First-principles data

C$_5$H$_6$O$_2$ in P2$_1$/c, no. 14, 4.5 GPa by rVV10 → volume 7 Å³ per atom; vs lab value: C5H6O2 (P21/c) at ambient pressure: volume 9.14 Å³/atom (163 K, diffraction)
Tl$_2$CdZnF$_6$ in Fm-3m, no. 225 by PET-MAD-S 1.6 (machine-learned potential) → volume 15 Å³ per atom
molybdenum diphosphide (MoP$_2$) in Cmc2$_1$, no. 36 by GGA-PBEsol → volume 14 Å³ per atom
Fr$_2$AsOF$_5$ in I4mm, no. 107, -0.8% uniaxial strain parallel to [110] by r2SCAN+D4 → volume 21 Å³ per atom